First-principles data

β-lithium orthophosphate, under 3 GPa pressure; DFT-PBEsol; lattice constant a: 6.028 Å; lattice constant b: 5.165 Å; lattice constant c: 4.778 Å; density: 2.585 g/cm³; mean distance to the nearest neighbour: 1.682 Å; mean distance from the P site to its 4 nearest neighbours: 1.550 Å [lab value: Li3PO4 (Pmn21): a = 6.115, b = 5.234, c = 4.845 Å (on the paper's own axes); Li3PO4 (lithiophosphate, Pmn21) at ambient pressure: density = 2.479 g/cm³ (X-ray density from cell)]
Fe2CoPd (space group P4/mmm), -1.5% biaxial strain in the (001) plane; DFT-PBEsol; lattice constant a: 2.661 Å; lattice constant c: 6.823 Å; density: 9.521 g/cm³; mean distance to the nearest neighbour: 2.486 Å; shortest distance from Co to its first shell of neighbours: 2.429 Å; longest distance from Co to its first shell of neighbours: 2.661 Å
hexagonal RbFeCl3 (space group P6_3/mmc, hexagonal), biaxial ε_∥ = -2%, (0001) plane; DFT-r2SCAN; lattice constant a: 6.971 Å; lattice constant c: 5.932 Å; density: 3.294 g/cm³; mean distance to the nearest neighbour: 2.672 Å; shortest distance from Cl to its first shell of neighbours: 2.469 Å; longest distance from Cl to its first shell of neighbours: 2.469 Å [lab value: unstrained RbFeCl3 (CsNiCl3 type, P63/mmc): a = 7.06, c = 6.02 Å]
monoclinic scandium orthoaluminate (space group C2/m, monoclinic), -2.25% axial strain in the [100] direction; DFT-PBEsol; lattice constant a: 12.31 Å; lattice constant b: 3.136 Å; lattice constant c: 5.871 Å; density: 3.591 g/cm³; mean distance to the nearest neighbour: 1.829 Å; shortest distance from O to its first shell of neighbours: 1.764 Å [lab value: unstrained ScAlO3 (perovskite, Pnma): density = 4.28 g/cm³]